Compound  Space group  Case  observed  Method  Remark  Top optical phonon [cm-1]
CuPt-type In0.5Ga0.5As  -  -  -  WC  without LO-TO splitting  249
cubic perovskite BTO  -  -1% (001) biaxial strain  unstrained BaTiO3 (P4mm): highest zone-centre phonon 515 cm⁻¹ (single crystal, Raman)  GGA-PBE  without LO-TO splitting  463
orthorhombic Fe3Co5  Pmm2  -  -  MEAM (force field)  without LO-TO splitting  350
cubic ordered Ga0.25Al0.75N  P-43m  -  -  revPBE  without LO-TO splitting  684
Ga2PSb  P3m1  on the lattice of In2PSb  -  PET-OMat-S (machine-learned potential)  without LO-TO splitting  249
V2NbCN2  Pm  -  -  MACE-MPA-0 (machine-learned potential)  without LO-TO splitting  619
orthorhombic NbW2MoS8  Pmm2  -  -  GFN1-xTB (tight binding)  without LO-TO splitting  440
hexagonal NbTi2C2Si  P-6m2  -  -  PET-OMat-S (machine-learned potential)  without LO-TO splitting  659
monoclinic ordered Ge0.25Si0.75  C2  -4.5% (001) biaxial strain  Ge0.25Si0.75 (diamond-type random alloy, Fd-3m): highest zone-centre phonon 502 cm⁻¹ (film, 300 K, Raman scattering)  GGA-PBEsol  without LO-TO splitting  536
rhombohedral TiTa2NbCo8  R3m  -  -  MACE-MPA-0 (machine-learned potential)  without LO-TO splitting  344
HfSiTe  P4/nmm  -  -  PBE+D3(BJ)  without LO-TO splitting  327
LaCu2In  Fm-3m  -  -  WC  without LO-TO splitting  170
trigonal PdNiSn2  P-3m1  -  -  SevenNet-0 (machine-learned potential)  without LO-TO splitting  189
monoclinic BiSbSeTe2  Cm  -  -  PET-OMat-S+D3(BJ) (machine-learned potential)  without LO-TO splitting  169
tetragonal Ca2Ir2O5  P4/mmm  -  -  MACE-MPA-0 (machine-learned potential)  without LO-TO splitting  884
orthorhombic ordered Sr5Ge1.5Si1.5  F222  -  -  PET-OMAD-S (machine-learned potential)  without LO-TO splitting  348